Calculated properties

| crystal | symmetry | case | functional | remark | result | experiment |
|---|---|---|---|---|---|---|
| NbFeCoSi | F-43m, No. 216 | -3% uniaxial strain along [110] | DFT (PBE) | - | density of states within about 0.2 eV of the Fermi level 0.293 states/eV per atom; mean Fermi velocity 2.670 10⁵ m/s; spin polarisation near the Fermi level 89.12 %; largest spin moment on one atom 1.048 μB | - |
| YScTa2Ga4As4 | C222, No. 21 | +2% uniaxial strain along [100], other dimensions held | r2SCAN meta-GGA | - | density of states within about 0.4 eV of the Fermi level 0.404 states/eV per atom | - |
| Ti2VCu3 | P3m1, No. 156 | at 2 GPa | r2SCAN meta-GGA | - | volume 13.4 Å³ per atom | - |
| HfSn2SiO8 | Cmmm, No. 65 | - | revTPSS | - | volume 11.3 Å³ per atom | - |
| SiO2 | Fd-3m | +2.4% uniaxial strain along [001], other dimensions held | non-SCC DFTB (tight binding) | - | energy relative to the unstrained cell 5.798 meV/atom; uniaxial stress, positive in tension 4.749 GPa | - |
| Hf3ZrSe8 | P-4m2 | - | DFT (PBE) | without LO-TO splitting | top optical phonon 228 cm⁻¹ | - |
| LaFeAl2O6 | P4/mmm | - | optB88-vdW | - | net moment 0.50 μB per atom | - |
| SiSe2 | Ibam, No. 72 | -1.2% uniaxial strain along [001] | r2SCAN+D3(BJ) | - | volume 27.6 Å³ per atom | unstrained SiSe2 (Ibam): volume = 28.25 Å³/atom (diffraction) |
| MnI2 | P-3m1 | at 6 GPa | DFT-LDA | not the ground state | volume 26.6 Å³ per atom | - |
| CdZn5Te6 | P3m1, No. 156 | - | PBE0@PBE | - | calculated smallest direct gap 2.303 eV | - |
| Hf3Mo3CN5 | P2/m, No. 10 | on the lattice of Hf3Zr3CN5 | DFT (PBEsol) | - | density of states within about 0.4 eV of the Fermi level 0.432 states/eV per atom | - |
| Cs2AuSbI6 | P4/mmm, No. 123 | - | DFT (PBEsol) | - | volume 41.2 Å³ per atom | - |
| LaGd3S6 | P3m1, No. 156 | - | MACE-MPA-0 (machine-learned potential) | - | elastic constant C44 37.25 GPa | - |
| Ni6BSi2 | P-62m | -1% biaxial strain in the (0001) plane | PBE+D2 | - | calculated band gap 0.00 eV | - |
| NaFeO2 | C2/m | +1.5% biaxial strain in the (001) plane | DFT (PBE) | - | lattice constant a 5.455 Å; lattice constant b 3.058 Å; lattice constant c 5.635 Å; density 4.147 g/cm³; mean distance to the nearest neighbour 2.142 Å; shortest distance from O to its first shell of neighbours 2.056 Å | unstrained NaFeO2 (phase not stated): density = 4.05 g/cm³ |
| Li2NiZrO4 | C2/m, No. 12 | - | PBE+U | - | net moment 0.25 μB per atom | - |